Lu3O4I (space group P4/mmm, #123) / PET-MAD-S 1.6 (machine-learned potential) / polycrystalline shear modulus in the Voigt-Reuss-Hill approximation: 42.13 GPa / VRH-averaged elastic modulus E: 107.9 GPa / elastic constant C11: 206.7 GPa / elastic constant C12: 64.17 GPa / elastic constant C13: 18.86 GPa / elastic constant C33: 144.8 GPa
anatase TiO2 (space group I4_1/amd, #141) / MACE-MPA-0 (machine-learned potential) / B0: 176 GPa; vs lab value: bulk modulus = 179 GPa (anatase, single crystal, 298 K, high-pressure single-crystal X-ray diffraction)